First-principles data

Q: What does a study of an altermagnet's splitting in HSE06 (with r²SCAN+U's k-mesh correction) give for monoclinic FeMoO(PO₄) (C2/c, #15) (remark: from a coarse k-mesh)?
A: The mean AM spin splitting at the HSE06 level is 0.139 eV.

Q: What does r²SCAN give for Li2MgTiO4 (P4/nmm)?
A: The magnetization M is 0.00 μ_B/atom.

Task: estimate the r²SCAN result for AgSnF8 (C2/c).
Answer: atomic volume 13.9 A^3/atom

Task: estimate the r²SCAN result for Fe2TiSi (Fm-3m).
Answer: mass per unit volume 6.93 g/cm^3 and cohesive energy per atom 5.20 eV/atom

Task: estimate the HSE result for wurtzite CdTe (P63mc).
Answer: calculated lowest direct bandgap 1.61 eV
Measurements on CdTe (P63mc) find a band gap of 1.47 eV (film, UV-Vis absorption).

Q: What does GGA-PBE give for KTlBr4 (I41/a)?
A: The atomic volume is 39.4 A^3/atom.

Q: What does r²SCAN+rVV10 give for MnNi6GeTe (Cmcm)?
A: The energy relative to the most stable decomposition products is 27 meV atom⁻¹ and the DOS at the Fermi level is 0.38 per eV per atom.

Task: estimate the r²SCAN result for hexagonal KLaEuF₆ (P6̄, #174) (remark: the magnetic order is undecided).
Answer: max. atomic moment 6.77 μB, magnetization 0.60 T and min(E_non-FM) − EFM 0.0 meV per magnetic atom